## ReO3-type scandium(III) fluoride
DFT (r2SCAN) results
bulk modulus: 98 GPa
measured: bulk modulus 60 GPa (powder, high-pressure diffraction in silicone oil)

## orthorhombic Al1 Fe2 Zr1 (Immm, No. 71)
DFT (PBEsol) results
bulk modulus: 178 GPa

## GaSn2Bi (I-42d)
DFT (PBEsol) results
bulk modulus: 41 GPa

## tetragonal Sc3 Zr1 (P4/mmm, No. 123)
DFT (PBEsol) results
bulk modulus: 63 GPa

## monoclinic Al2 As2 Ga3 N3 (C2, No. 5)
PET-OMat-S+D3(BJ) (machine-learned potential) results
bulk modulus: 120 GPa

## hexagonal Hf3 Mn1 Sc3 Te2 (P-62m, No. 189)
rVV10 results
bulk modulus: 85 GPa

## tetragonal Br4 Cl2 Pd1 Tl2 (I4/mmm, No. 139)
PET-MAD-S 1.6 (machine-learned potential) results
bulk modulus: 18 GPa

## monoclinic Pd1 Pt1 Zn4 (C2/m, No. 12)
DFT (PBEsol) results
bulk modulus: 154 GPa

## CdHgZn2S4 (I-4)
vdW-DF-cx results
bulk modulus: 64 GPa

## MgLuAlO4 (R3m)
SevenNet-l3i5 (machine-learned potential) results
bulk modulus: 155 GPa

## tetragonal As4 Bi1 Ga8 P2 Sb1 (I-42m, No. 121)
GFN1-xTB (tight binding) results
bulk modulus: 55 GPa

## Ti2Pd2In (P4/mbm)
DFT (PBEsol) results
bulk modulus: 148 GPa